Simulation summary

formula & symmetry & system & observed & functional & remark & result \\
\hline
Ca3GeO & Imma & - & Ca3GeO (Pm-3m): volume = 21.14 Å³/atom (diffraction) & HSE06 & - & mean atomic volume 21.0 Å³ per atom \\
SnGe₆Si & #82 & - & - & GFN1-xTB (tight binding) & - & lowest q = 0 optical phonon frequency ν_opt (minus sign if imaginary) 55.68 cm-1 \\
Zr4CoPd & P4/mmm & on the lattice of Ti4CoPd & - & HSE06 & doubtful: the cells may be in different spin or electronic states, so their differences needn't come from the stated change & density of states N(E) averaged over approximately EF ± 0.2 eV 0.507 states/eV per atom \\
CdSn₃Se₄ & #221 & - & - & PBEsol & - & B0 59 GPa \\
WMoN & #12 & - & - & LDA & - & density of states N(E) averaged over approximately EF ± 0.2 eV 0.539 states/eV per atom \\
CaLaAgGa & #216 & - & - & PBEsol+SOC & - & density of states N(E) averaged over approximately EF ± 0.2 eV 0.693 states/eV per atom \\
Sb3AlN3P & P3m1 & - & - & PBE0 & - & calculated Eg (direct) 1.140 eV \\
Ag₂Al & #139 & - & - & r²SCAN & - & mean atomic volume 16.3 Å³ per atom \\
SnHgSe2 & R3m & - & - & rVV10 & - & ΔHf -0.15 eV per atom \\
Lu₃CuO₆ & #2 & - & - & MACE-MPA-0 (machine-learned potential) & - & shear modulus (VRH average) 65.57 GPa; E_Hill 172.5 GPa; νH 0.315; polycrystalline longitudinal sound velocity 5.140 km/s; shear sound speed (polycrystalline) 2.669 km/s; elastic Debye temperature θD 384.8 K \\
IrNiGeSi & Pmn21 & - & - & SCAN & - & density of states N(E) averaged over approximately EF ± 0.2 eV 0.165 states/eV per atom \\
TaPt₂ & #63 & +4.5% shear deformation between [001] and [100] & - & r²SCAN & without LO-TO splitting & top zone-centre optical mode 181 cm-1 \\